Simulation summary

monoclinic Sn₂GaIn₆ (space group C2/m)
functional: r²SCAN
average volume per atom: 26.0 Å³ per atom

orthorhombic Au₃Pd₇Mn₂ (space group Fmmm)
functional: r²SCAN
average volume per atom: 15.5 Å³ per atom

orthorhombic YbNdSe₃ (space group Cmcm)
functional: r2SCAN+rVV10
average volume per atom: 26.1 Å³ per atom
lab value: volume = 25.74 Å³/atom (diffraction)

monoclinic Bi₅Pt₂ (space group C2/c)
functional: r2SCAN+rVV10
average volume per atom: 27.0 Å³ per atom

rhombohedral YbKS₂ (space group R3̄m)
functional: r²SCAN
average volume per atom: 25.3 Å³ per atom
lab value: volume = 24.70 Å³/atom (301 K, diffraction)

orthorhombic MnSc₂C₃ (space group Pbam)
functional: r²SCAN
average volume per atom: 11.2 Å³ per atom

monoclinic Bi₃O₄F (space group C2/m)
functional: r2SCAN+rVV10
average volume per atom: 16.3 Å³ per atom

monoclinic CrYNdN₄ (space group P2₁/m)
functional: r²SCAN
average volume per atom: 14.0 Å³ per atom